First-principles data

AlSb, +0.75% biaxial strain parallel to (110)
functional: DFT (PBEsol)
remark: without LO-TO splitting
ω_max(Γ): 309 cm^-1
expt.: unstrained AlSb (F-43m): highest zone-centre phonon 319 cm⁻¹ (infrared reststrahlen reflectivity)

TiRu2RhAl2 in #99
functional: DFT (PBEsol)
remark: without LO-TO splitting
ω_max(Γ): 374 cm^-1

BaAl2SiSn in P3m1
functional: DFT (PBEsol)
remark: without LO-TO splitting
ω_max(Γ): 314 cm^-1

KNbO3 in #99, ε_[001] = -2%, uniaxial
functional: hybrid DFT (HSE06)
remark: without LO-TO splitting
ω_max(Γ): 624 cm^-1
expt.: unstrained KNbO3 (orthorhombic perovskite, Amm2): highest zone-centre phonon 600 cm⁻¹ (ceramic, 300 K, Raman)

SrCaZr2N4 in #99, in the SrCaTi2N4 lattice
functional: hybrid DFT (HSE06)
remark: without LO-TO splitting
ω_max(Γ): 914 cm^-1

Pd2CoAu in #123
functional: DFT (PBEsol)
remark: without LO-TO splitting
ω_max(Γ): 245 cm^-1

CaRhNiSi2 in #119, ε_[110] = +1.2%, uniaxial
functional: DFT (r2SCAN)
remark: without LO-TO splitting
ω_max(Γ): 377 cm^-1

Rh5Sn in Cmmm
functional: HSE12
remark: without LO-TO splitting
ω_max(Γ): 236 cm^-1

In2Si4O11 in #2
functional: MACE-MPA-0+D3(BJ) (machine-learned potential)
remark: without LO-TO splitting
ω_max(Γ): 1010 cm^-1

Ti4AlC2Se in #187
functional: SevenNet-l3i5 (machine-learned potential)
remark: without LO-TO splitting
ω_max(Γ): 551 cm^-1

SrYAl4 in F-43m, +0.5% biaxial strain in the (110) plane
functional: DFT (PBEsol)
remark: without LO-TO splitting
ω_max(Γ): 351 cm^-1

Ag8CuNi in Cmmm, +1.5% biaxial strain in the (001) plane
functional: PET-OMAD-S (machine-learned potential)
remark: without LO-TO splitting
ω_max(Γ): 207 cm^-1